DFT results

Q: What does MACE-MPA-0+D3(BJ) (machine-learned potential) give for In4Te2SeS in P3m1?
A: The isotropic shear modulus μ (Hill approximation) is 10.96 GPa, the E_Hill is 28.38 GPa, the elastic stiffness constant C11 is 48.81 GPa, the elastic stiffness constant C12 is 18.25 GPa, the elastic stiffness constant C13 is 11.81 GPa and the elastic stiffness constant C33 is 32.46 GPa.

Q: What does SevenNet-l3i5 (machine-learned potential) give for ordered GdSe0.5S0.5 in R-3m (remark: without LO-TO splitting)?
A: The ω_max(Γ) is 261 cm^-1.

Q: What does PW91 give for PbCd3Se4 in Cm ((100)-plane biaxial strain: -2.4%) (remark: doubtful: the k-points may have missed a band edge, or a crossing of bands)?
A: The electron effective mass m* is 0.37 m_0.

Q: What does PBE give for ordered Sn0.25Si0.75 in P-4m2?
A: The volume is 23.9 A^3/atom.

Task: estimate the PBEsol result for hexagonal Ni2In.
Answer: heat of formation -0.05 eV per atom

Q: What does PBE give for Pb2SbTaO6 in P4/mmm (under 8 GPa pressure)?
A: The a is 4.096 Å, the cell parameter along the c axis is 8.256 Å, the crystallographic density D_x is 9.747 g/cm³ and the average nearest-neighbour interatomic distance is 2.191 Å.

Task: estimate the PBE result for TiNbMo2 in Imm2 (+1.6% uniaxial strain along [100]).
Answer: volume 16.5 A^3/atom

Task: estimate the LDA result for ordered Sn0.2Si0.8C in R3m ((0001)-plane biaxial strain: +1.5%).
Answer: volume 11.4 A^3/atom

Task: estimate the PET-OMat-S (machine-learned potential) result for ordered Ta0.5Nb0.5C in P-6m2 (remark: without LO-TO splitting).
Answer: ω_max(Γ) 662 cm^-1

Q: What does PBE give for PbZn4S5 in I-4m2?
A: The crystallographic density D_x is 4.591 g/cm³, the average nearest-neighbour interatomic distance is 2.417 Å, the a is 3.941 Å, the cell parameter along the c axis is 29.29 Å and the ⟨d_NN⟩ (Pb site, 4-fold coordination) is 2.835 Å.

Experiment gives unstrained GaN (wurtzite, P63mc) a hole mass of 0.8 m_e (approximate).
Task: estimate the PBE result for wurtzite GaN in P63mc ((0001)-plane biaxial strain: +0.75%).
Answer: directionally averaged hole effective mass (harmonic mean) 0.373 m_0, energy difference ΔE with respect to the unstrained lattice 1.641 meV per atom and mean in-plane stress σ_∥ (positive = tensile) 2.916 GPa

Q: What does r2SCAN+rVV10 give for K2Na2OI2 in I4/mmm (remark: doubtful)?
A: The directionally averaged hole effective mass (harmonic mean) is 1.594 m_0.

Task: estimate the revPBE result for RuIr in P4/mmm (+1.5% shear strain between [001] and [110]).
Answer: density of states N(E) averaged over approximately E_F ± 0.2 eV 0.959 states/eV per atom, Fermi velocity averaged over the Fermi surface 6.574 10⁵ m/s, energy difference ΔE with respect to the unstrained lattice 2.609 meV per atom and tangential stress 3.919 GPa

Task: estimate the PBE result for In3GaS4 in Cmmm.
Answer: density of states N(E) averaged over approximately E_F ± 0.2 eV 0.340 states/eV per atom

Task: estimate the r2SCAN result for HfGeTi2O8 in P2 ((001)-plane biaxial strain: +2.4%).
Answer: a 5.498 Å, cell parameter along the b axis 5.503 Å, cell parameter along the c axis 5.506 Å, crystallographic density D_x 5.453 g/cm³, average nearest-neighbour interatomic distance 1.938 Å and d_min(Ge–first shell) 1.879 Å

Q: What does MACE-MPA-0 (machine-learned potential) give for SnGe3Si2N8 in Pm?
A: The Debye temperature (elastic) is 525.8 K.

Q: What does PBE+D3(BJ) give for Mo2VReS8 in P-6m2 ((0001)-plane biaxial strain: +2%)?
A: The magnetic moment is 0.11 Bohr magnetons per atom.

Q: What does PBEsol give for Pb3Ge2Si in P3m1?
A: The theoretical VBM–CBM gap is 0.00 eV.

Q: What does AM05 give for Au2O3 in Fdd2 (uniaxial strain ∥ [001]: +1.6%)?
A: The electron effective mass m* is 0.97 m_0.

Measurements on CoGa3 (P42/mnm) find a volume of 15.64 Å³/atom (diffraction).
Q: What does PET-OMat-S (machine-learned potential) give for CoGa3 in P42/mnm?
A: The volume is 16.0 A^3/atom.

Q: What does PET-OMat-S (machine-learned potential) give for a sheet of TiSSe?
A: The heat of formation is -1.21 eV per atom.

Q: What does r2SCAN give for half-Heusler ZrCoBi?
A: The frequency of the lowest Γ-point optical mode (negative values denote imaginary frequencies) is 176.8 cm^-1.

Q: What does PBE give for Ge2InSbTe5 in P3m1?
A: The density of states N(E) averaged over approximately E_F ± 0.2 eV is 0.325 states/eV per atom.

Measurements on CuBr (F-43m) find a volume of 23.09 Å³/atom (diffraction).
Q: What does PBE+D3(BJ) give for CuBr in I41/amd?
A: The volume is 23.8 A^3/atom.